DFT results

r²SCAN gives orthorhombic NiLaO3 in Pnma, orthorhombic a largest atomic moment of 0.98 μB, a magnetisation of 0.21 T, a size of the spin polarisation at Fermi level of 100 % and a lead of parallel spins over the best other order of 12 meV per magnetic atom.
RPA on RPBE's orbitals, for r2SCAN's lowest face predicts that Li2CuAl in F-43m has a surface energy by the RPA of 0.90 J/m².
r2SCAN+rVV10 gives tetragonal IrBa4 in I41/amd, tetragonal a volume of 46.8 Å³/atom.
r²SCAN predicts that monoclinic Rh3LiO6 in P2/m, monoclinic (remark: the magnetic order is undecided) has a largest atomic moment of 0.19 μB, a magnetisation of 0.08 T, a size of the spin polarisation at Fermi level of 42 % and a lead of parallel spins over the best other order of 0.0 meV per magnetic atom.
r²SCAN predicts that hexagonal Ir2Ru in P63/mmc, hexagonal has an energy of formation of -0.01 eV/atom.
In experiments on WNiO4 (P2/c), the highest zone-centre phonon is 891 cm⁻¹ (wolframite, monoclinic, powder, Raman). r2SCAN+U gives wolframite WNiO4 (remark: without LO-TO splitting) a top optical phonon of 893 cm-1.
PBEsol predicts that orthorhombic TaAcO4 in Cmc21, orthorhombic has an energy of formation of -3.30 eV/atom.
r²SCAN gives rhombohedral Cd2Sr3P2Se2 in R-3m, rhombohedral an energy of formation of -1.47 eV/atom.
In the lab, V2O5 (Pmmn) shows a band gap of 2.2 eV (indirect). HSE06 predicts that gamma′-V2O5 in Pnma, orthorhombic has a theoretical band gap of 3.05 eV.
r2SCAN+rVV10 gives trigonal Sn3HgCa2As2Se2 in P-3m1, trigonal a theoretical band gap of 0.00 eV.
r²SCAN gives tetragonal ordered ZrSn0.75Si0.25Te in P-42m, tetragonal an energy of formation of -0.78 eV/atom.
r²SCAN predicts that trigonal ordered Co3Ge0.5Si0.5 in P-3m1, trigonal has a net moment of 1.04 μB/atom.
BEEF-vdW, on RPBE's structures predicts that orthorhombic NbSi2(001) surface in C222, orthorhombic (slab: large) has an adsorption energy of F by BEEF-vdW of -1.65 eV.
r2SCAN+rVV10 predicts that Bi8Mo7Se12S14 in R3 has a volume of 24.6 Å³/atom.
r2SCAN+rVV10, against HSE06's band edges predicts that a H interstitial defect in hexagonal Ag2Li7As3 in P63cm, hexagonal has a defect's deepest level, from the nearer band edge of 0.07 eV, a defect's donor level, below the conduction-band bottom of 0.19 eV, a defect's acceptor level, above the valence-band top of 0.07 eV and a formation energy of interstitial H⁺ at the valence-band top of 1.35 eV.
r²SCAN gives cubic SnZr3 in Pm-3m, cubic a shear modulus of 41 GPa and a Young's modulus of 108 GPa.
r2SCAN+rVV10 predicts that orthorhombic Zn16Mg2P6Se9 in F222, orthorhombic has a bulk modulus of 71 GPa.
r²SCAN predicts that CuZn2InO4 in P-3m1 has an energy of formation of -1.49 eV/atom.
r²SCAN predicts that Hf3In2C2 in P-3m1 has a shear modulus of 69.6 GPa and a Young's modulus of 178 GPa.
r2SCAN+rVV10 gives orthorhombic VCdO3Cl in Pnma, orthorhombic a net moment of 0.00 μB/atom.
HSE06 predicts that monoclinic TbP5O14 in P21/c, monoclinic (remark: 4f levels left out) has a theoretical least direct gap of 7.53 eV.
PBEsol predicts that full-Heusler TiFe2Si has a shear modulus of 159 GPa and a Young's modulus of 393 GPa.
r²SCAN gives the (211) surface of SrPdSi in P213 a surface energy of 1.13 J/m2.
r²SCAN predicts that tetragonal Hf6Sc2Ba9O23F2 in I-4m2, tetragonal has an elongation of the equilibrium shape of 1, a flatness of the equilibrium shape of 2.03, a share of the equilibrium shape on its main form of face of 50 %, a mean surface energy of the equilibrium shape of 0.87 J/m² and a formation energy of a 5 nm particle of -3.507 eV per atom.